Simulation summary

When tetragonal Fe-Co-Pd compound FeCoPd (space group I4mm) is calculated with PBE, the mean atomic volume is 13 Å3/atom.

We ran CHGNet 0.3.0 (machine-learned potential) on tetragonal Cu2ZnSnS4 (copper zinc tin sulfide) (space group I-4) (under biaxial strain of +2% in the (001) plane) and found that its mean atomic volume is 20 Å3/atom. As measured, unstrained Cu2ZnSnS4 (I-4) has a volume of 20.02 Å³/atom (293 K, diffraction).

When Ta2V2TiC5 (space group I4/mmm) is calculated with SevenNet-l3i5 (machine-learned potential), the mean atomic volume is 10 Å3/atom.

We ran MACE-MPA-0 (machine-learned potential) on orthorhombic TaTiN2 (tantalum titanium nitride) (space group Imm2) and found that its mean atomic volume is 10 Å3/atom.